Simulation summary

RPBE gives Au (Fm-3m) a second-order elastic constant C44 of 22.78 GPa, a Poisson's ratio (Voigt–Reuss–Hill average) of 0.436, a longitudinal sound velocity v_l (polycrystalline) of 2.845 km/s, a transverse elastic wave velocity in the polycrystal of 0.959 km/s and a Debye characteristic temperature from elastic data of 122.9 K. As measured, it has a C44 of 42.2 GPa (fcc), a Poisson's ratio of 0.42 (fcc), a longitudinal speed of sound of 3200 m/s (298 K, approximate typical value), a transverse speed of sound of 1.19 km/s (polycrystal) and a Debye temperature of 165 K (low-temperature value).
MACE-MPA-0 (machine-learned potential) gives tetragonal ordered Ge0.5Sn0.5S2 (I-4) a second-order elastic constant C44 of 17.63 GPa, a Poisson's ratio (Voigt–Reuss–Hill average) of 0.241, a longitudinal sound velocity v_l (polycrystalline) of 3.159 km/s, a transverse elastic wave velocity in the polycrystal of 1.845 km/s and a Debye characteristic temperature from elastic data of 202.4 K.
MACE-MPA-0 (machine-learned potential) gives tetragonal PbMn6GeC2 (P4/mmm) a second-order elastic constant C44 of 56.12 GPa.
PET-MAD-S 1.6 (machine-learned potential) gives PbGeSi4 (P3m1) a second-order elastic constant C44 of 33.75 GPa, a Poisson's ratio (Voigt–Reuss–Hill average) of 0.259, a longitudinal sound velocity v_l (polycrystalline) of 5.039 km/s, a transverse elastic wave velocity in the polycrystal of 2.874 km/s and a Debye characteristic temperature from elastic data of 331.1 K.
PET-OMAD-S (machine-learned potential) gives Cd2ZnS3 (P3m1) (on the lattice of Cd2ZnSe3) a second-order elastic constant C44 of 19.90 GPa, a Poisson's ratio (Voigt–Reuss–Hill average) of 0.233, a longitudinal sound velocity v_l (polycrystalline) of 3.925 km/s, a transverse elastic wave velocity in the polycrystal of 2.315 km/s and a Debye characteristic temperature from elastic data of 257.3 K.
PET-MAD-S 1.6 (machine-learned potential) gives tetragonal Nb3Zr3C2N4 (P4mm) a second-order elastic constant C44 of 89.65 GPa.
CHGNet 0.3.0 (machine-learned potential) predicts that tetragonal ReLi4O4 (I4/m) (remark: doubtful: it relaxed to a cell whose proportions differ from the given one's by over 8%) has a second-order elastic constant C44 of 14.10 GPa and a Poisson's ratio (Voigt–Reuss–Hill average) of 0.358.
MACE-MPA-0 (machine-learned potential) gives rhombohedral TaNb2VC4 (R3m) a second-order elastic constant C44 of 217.2 GPa, a Poisson's ratio (Voigt–Reuss–Hill average) of 0.256, a longitudinal sound velocity v_l (polycrystalline) of 7.980 km/s, a transverse elastic wave velocity in the polycrystal of 4.568 km/s and a Debye characteristic temperature from elastic data of 683.3 K.
DFT-LDA predicts that wurtzite InAs (P63mc) (remark: doubtful) has a second-order elastic constant C44 of 22.20 GPa, a Poisson's ratio (Voigt–Reuss–Hill average) of 0.308, a Vickers hardness (empirical model) of 3.955 GPa, a longitudinal sound velocity v_l (polycrystalline) of 4.067 km/s, a transverse elastic wave velocity in the polycrystal of 2.143 km/s and a Debye characteristic temperature from elastic data of 236.0 K. Experiment gives InAs (F-43m) a Poisson's ratio of 0.282 (isotropic average of measured elastic constants), a longitudinal speed of sound of 4.2 km/s and a transverse speed of sound of 2.35 km/s. Experiment gives InAs (sphalerite, F-43m) a Debye temperature of 249 K. Experiment gives InAs (zinc blende, F-43m) a microindentation hardness of 330 kgf/mm² (20 g load, PMT-3 microhardness tester).
MACE-MPA-0 (machine-learned potential) gives rhombohedral In6GaP7 (R3m) a second-order elastic constant C44 of 25.88 GPa.
GFN1-xTB (tight binding) gives rhombohedral ScGa3O6 (R3) a second-order elastic constant C44 of 34.37 GPa, a Poisson's ratio (Voigt–Reuss–Hill average) of 0.344, a longitudinal sound velocity v_l (polycrystalline) of 5.678 km/s, a transverse elastic wave velocity in the polycrystal of 2.771 km/s and a Debye characteristic temperature from elastic data of 429.0 K.
DFT (PBEsol) predicts that isoferroplatinum (Pt3Fe) (remark: not the ground state) has a second-order elastic constant C44 of 121.7 GPa, a largest atomic spin magnetic moment of 3.191 Bohr magnetons, a Poisson's ratio (Voigt–Reuss–Hill average) of 0.329, a longitudinal sound velocity v_l (polycrystalline) of 4.599 km/s, a transverse elastic wave velocity in the polycrystal of 2.320 km/s and a Debye characteristic temperature from elastic data of 318.7 K. Measurements on Pt3Fe (Pm-3m) find an ordered moment of 3.3 μB (Cu3Au type, for Fe, 0 K, saturation moment).
PET-OMAD-S (machine-learned potential) gives 2H-aluminium phosphide a second-order elastic constant C44 of 33.35 GPa.
MACE-MPA-0 (machine-learned potential) predicts that rhombohedral Ni2PtFe2 (R-3m) has a second-order elastic constant C44 of 62.41 GPa.
PET-MAD-S 1.6 (machine-learned potential) gives tetragonal Al3As2Sb (I-4m2) a second-order elastic constant C44 of 46.41 GPa, a Poisson's ratio (Voigt–Reuss–Hill average) of 0.260, a Vickers hardness (empirical model) of 5.287 GPa, a longitudinal sound velocity v_l (polycrystalline) of 5.262 km/s, a transverse elastic wave velocity in the polycrystal of 2.997 km/s and a Debye characteristic temperature from elastic data of 339.1 K.
PET-OMAD-S (machine-learned potential) predicts that Al2CS (R3m) has a second-order elastic constant C44 of 47.17 GPa.
SevenNet-l3i5 (machine-learned potential) gives rhombohedral SnZrHf2S8 (R3m) a second-order elastic constant C44 of 26.44 GPa, a Poisson's ratio (Voigt–Reuss–Hill average) of 0.335, a longitudinal sound velocity v_l (polycrystalline) of 4.185 km/s, a transverse elastic wave velocity in the polycrystal of 2.087 km/s and a Debye characteristic temperature from elastic data of 252.4 K.
CHGNet 0.3.0 (machine-learned potential) predicts that MgCd2ZnO4 (R3m) has a second-order elastic constant C44 of 17.00 GPa, a Poisson's ratio (Voigt–Reuss–Hill average) of 0.381, a longitudinal sound velocity v_l (polycrystalline) of 4.886 km/s, a transverse elastic wave velocity in the polycrystal of 2.140 km/s and a Debye characteristic temperature from elastic data of 293.8 K.
MACE-MPA-0 (machine-learned potential) predicts that tetragonal Pd3Co3Mg2C2 (P-4m2) has a second-order elastic constant C44 of 38.13 GPa, a Poisson's ratio (Voigt–Reuss–Hill average) of 0.336, a longitudinal sound velocity v_l (polycrystalline) of 5.256 km/s, a transverse elastic wave velocity in the polycrystal of 2.615 km/s and a Debye characteristic temperature from elastic data of 378.4 K.
DFT (PBE) predicts that Hg2STe (P3m1) has a second-order elastic constant C44 of 9.79 GPa, a Poisson's ratio (Voigt–Reuss–Hill average) of 0.367, a longitudinal sound velocity v_l (polycrystalline) of 2.732 km/s, a transverse elastic wave velocity in the polycrystal of 1.252 km/s and a Debye characteristic temperature from elastic data of 132.0 K.
MACE-MPA-0 (machine-learned potential) predicts that KLaRu2O6 (P4/mmm) has a second-order elastic constant C44 of 61.52 GPa, a Poisson's ratio (Voigt–Reuss–Hill average) of 0.352, a longitudinal sound velocity v_l (polycrystalline) of 6.331 km/s, a transverse elastic wave velocity in the polycrystal of 3.029 km/s and a Debye characteristic temperature from elastic data of 434.0 K.
GFN1-xTB (tight binding) gives rhombohedral Ga4NP3 (R3m) a second-order elastic constant C44 of 33.08 GPa.
PET-OMat-S (machine-learned potential) predicts that rhombohedral Cu2AgPt (R-3m) has a second-order elastic constant C44 of 38.98 GPa, a Poisson's ratio (Voigt–Reuss–Hill average) of 0.349, a longitudinal sound velocity v_l (polycrystalline) of 4.173 km/s, a transverse elastic wave velocity in the polycrystal of 2.010 km/s and a Debye characteristic temperature from elastic data of 276.7 K.
PET-MAD-S 1.6 (machine-learned potential) predicts that rhombohedral AgLi4F5 (R-3m) has a second-order elastic constant C44 of 1.95 GPa and a Poisson's ratio (Voigt–Reuss–Hill average) of 0.393.
MACE-MPA-0 (machine-learned potential) predicts that trigonal Al2Ti4CO (P-3m1) has a second-order elastic constant C44 of 108.2 GPa.
SevenNet-l3i5 (machine-learned potential) predicts that Pb3Si2C (I-4m2) has a second-order elastic constant C44 of 19.89 GPa, a Poisson's ratio (Voigt–Reuss–Hill average) of 0.373, a longitudinal sound velocity v_l (polycrystalline) of 3.482 km/s, a transverse elastic wave velocity in the polycrystal of 1.566 km/s and a Debye characteristic temperature from elastic data of 174.7 K.
PET-MAD-S 1.6 (machine-learned potential) predicts that rhombohedral TaMoSi2 (R-3m) has a second-order elastic constant C44 of 117.7 GPa, a Poisson's ratio (Voigt–Reuss–Hill average) of 0.328, a longitudinal sound velocity v_l (polycrystalline) of 5.332 km/s, a transverse elastic wave velocity in the polycrystal of 2.695 km/s and a Debye characteristic temperature from elastic data of 355.8 K.
PET-MAD-S 1.6 (machine-learned potential) predicts that K2TaBiO6 (P4/mmm) has a second-order elastic constant C44 of 83.96 GPa, a Poisson's ratio (Voigt–Reuss–Hill average) of 0.199, a longitudinal sound velocity v_l (polycrystalline) of 6.481 km/s, a transverse elastic wave velocity in the polycrystal of 3.974 km/s and a Debye characteristic temperature from elastic data of 546.5 K.
PET-OMat-S (machine-learned potential) predicts that rhombohedral Sb (R-3m) has a second-order elastic constant C44 of 23.43 GPa. As measured, it has a C44 of 39.5 GPa (α-As type).
DFT (PBE) predicts that hexagonal ordered Na0.5Li0.5S (P63/mmc) has a second-order elastic constant C44 of -2.23 GPa.
optB88-vdW gives Pd (Fm-3m) a second-order elastic constant C44 of 60.64 GPa. Experimentally, Pd (Fm-3m) has a C44 of 71.73 GPa (fcc, single crystal, 300 K, adiabatic).
MACE-MPA-0 (machine-learned potential) gives trigonal Hf2ZrBa3O9 (P-3m1) a second-order elastic constant C44 of 98.67 GPa.